Computed values

Crystal	Space group	System	Functional	Remark	Result	expt.
Zr3TaS8	P2/m	-	r2SCAN+D3(BJ)	-	ΔH_f -1.69 eV atom⁻¹	-
Cd5S4Se	Cm	-	GLLB-SC	-	average electron effective mass 0.15 mₑ	-
TaNbO5	C2/m	C2/m order with 100% unlike pairs	GGA-PBEsol	doubtful: it includes the strain energy of another functional's geometry	E_rel (reference: C2/m ordering, 0% unlike pairs) 1.258 meV/atom	-
PbCdTe2	R-3m	-	GGA-PBEsol	-	electronic DOS in a window of about ±0.4 eV centered on the Fermi energy 0.159 states/eV per atom	-
FeCo9	Amm2	-	PET-OMat-S (machine-learned potential)	-	atomic volume 10.8 Å^3/atom	-
AlInGa2O6	R3	-	GGA-PBEsol	-	atomic volume 10.2 Å^3/atom	-
Sr2HfRuO6	P4/mcc	+1.2% biaxial strain parallel to (001)	MACE-MPA-0 (machine-learned potential)	-	energy relative to the unstrained structure 2.993 meV/atom; mean biaxial stress (tension positive) 2.968 GPa	-
BiIn2SbTe6	-	sheet, uniaxial strain of -2% parallel to the shortest primitive vector	GGA-PBE	doubtful: the gap is so narrow that the bands may be inverted	average electron effective mass 0.16 mₑ	-
SrAuBi	P63/mmc	-	LAK	-	computed band-gap energy 0.00 eV	-
Ga4PAsSb2	Pm	+1.2% [100] uniaxial strain	PBE+D3	-	atomic volume 26.0 Å^3/atom	-
ZrMo2O8	C2/c	+2% uniaxial strain along [100]	GGA-PBE	-	a-axis lattice constant 11.73 Å; b lattice parameter 7.980 Å; unit cell dimension c 7.583 Å; density ρ 4.592 g/cm³; mean nearest-neighbour (NN) spacing 1.842 Å; d_min(Zr–first shell) 2.147 Å	ZrMo2O8 (C2/c): a = 11.424, b = 7.93, c = 7.461 Å (single crystal, 293 K, single-crystal X-ray diffraction, on the paper's own axes); unstrained ZrMo2O8 (monoclinic, C2/c): density 4.771 g/cm³ (powder, X-ray density, X-ray diffraction)
K3Sb2Cl9	P321	+1.5% biaxial strain parallel to (0001)	r²SCAN	-	harmonic average of the effective mass of holes over crystal directions 0.786 mₑ; energy relative to the unstrained structure 0.142 meV/atom; mean biaxial stress (tension positive) 0.163 GPa	-
2H delafossite AgInO2	-	under biaxial strain of -3% in the (0001) plane, other dimensions fixed	r²SCAN	doubtful: the differences between the cells may be largely numerical noise or rounding	average electron effective mass 0.31 mₑ	-
TiReS2Se2	P3m1	at the lattice parameters of SnReS2Se2	DFT-LDA	-	electronic DOS in a window of about ±0.2 eV centered on the Fermi energy 0.742 states/eV per atom; largest on-site spin moment 0.000 μ_B	-
GaSb	-	-	PET-OMat-S (machine-learned potential)	without LO-TO splitting	maximum zone-center phonon frequency (no LO-TO splitting) 212 cm^-1	highest zone-centre phonon 225.6 cm⁻¹ (zinc blende, Raman scattering)
Li2AsCl	P-6m2	under 8 GPa pressure	r²SCAN	-	electronic DOS in a window of about ±0.2 eV centered on the Fermi energy 0.083 states/eV per atom	-
NaLiTa2O6	R3	-2% biaxial strain parallel to (10-10)	SevenNet-l3i5 (machine-learned potential)	-	atomic volume 11.4 Å^3/atom	-
TiMo3S4Se4	Pmm2	+3% biaxial strain parallel to (010)	GFN1-xTB (tight binding)	doubtful: it relaxed to a cell whose proportions differ from the given one's by over 8%	electronic DOS in a window of about ±0.4 eV centered on the Fermi energy 0.419 states/eV per atom; energy relative to the unstrained structure 6.062 meV/atom; mean biaxial stress (tension positive) 4.167 GPa	-
InGaAlN3	Imm2	-	MACE-MPA-0 (machine-learned potential)	-	ΔH_f -0.61 eV atom⁻¹	-
CoZnO2	P-6m2	-	vdW-DF-cx	-	electronic DOS in a window of about ±0.2 eV centered on the Fermi energy 0.564 states/eV per atom; degree of spin polarisation around E_F -92.51 %; largest on-site spin moment 2.586 μ_B	-
Ti3Nb2C2N3	Imm2	-1.5% biaxial strain parallel to (001)	r²SCAN	-	a-axis lattice constant 3.025 Å; b lattice parameter 4.276 Å; unit cell dimension c 15.60 Å; density ρ 6.512 g/cm³; mean nearest-neighbour (NN) spacing 2.133 Å; d_min(C–first shell) 2.112 Å	-
WS	P-6m2	-	GGA-PBEsol	-	ΔH_f -0.01 eV atom⁻¹	-
VSe2	-	sheet	GGA-PBEsol	doubtful	electronic DOS in a window of about ±0.2 eV centered on the Fermi energy 0.731 states/eV per atom; degree of spin polarisation around E_F -11.14 %; largest on-site spin moment 0.255 μ_B	-
NbMoS4	P-6m2	-	PBE+D3(BJ)	-	DOS at E_F 0.429 states/eV per atom	-
β-Si3N4	P63/m	under 10 GPa pressure	GGA-PBEsol	-	softest optical mode frequency at q = 0 (negative if unstable) 165.8 cm^-1	-
D022 TaAl3	I4/mmm	-	r²SCAN	-	atomic volume 15.6 Å^3/atom	volume 15.75 Å³/atom (293 K, diffraction)
In2Ga6Se5S3	P3m1	-1.5% biaxial strain parallel to (0001)	revPBE+D3	-	computed band-gap energy 1.09 eV	-
LiC6	P6/mmm	+3% biaxial strain parallel to (0001)	GGA-PBEsol	-	softest optical mode frequency at q = 0 (negative if unstable) 231.5 cm^-1	-
Co6HfZr2Si6	C2/m	-0.8% biaxial strain parallel to (001)	r²SCAN	-	atomic volume 13.1 Å^3/atom	-
B2NP	R3m	+1.6% biaxial strain in the (11-20) plane	GGA-PBEsol	-	atomic volume 8.9 Å^3/atom	-
BaSrTi2O6	I4mm	+3% shear strain between [001] and [100]	mBJ	doubtful	harmonic average of the effective mass of holes over crystal directions 1.502 mₑ	-
rhombohedral LiNiO2	-	-	SCAN	-	electronic DOS in a window of about ±0.2 eV centered on the Fermi energy 0.504 states/eV per atom; mean Fermi speed 1.911 10⁵ m/s; degree of spin polarisation around E_F 100 %; largest on-site spin moment 1.040 μ_B	-